rev-vdW-DF2 gives Lu2Si2O7 (space group C2/m) an atomic volume of 12.7 A^3/atom. In the lab, Lu2Si2O7 (C2/m) shows a volume of 12.51 Å³/atom (293 K, diffraction).
PBEsol predicts that Ba2SrCa (space group Cmmm, no. 65) has an atomic volume of 51.4 A^3/atom.
PET-OMAD-S (machine-learned potential) gives Pt2AgCu (space group P4mm, no. 99) an atomic volume of 14.5 A^3/atom.
SevenNet-l3i5 (machine-learned potential) predicts that PdAuAg (space group I4mm) has an atomic volume of 17.1 A^3/atom.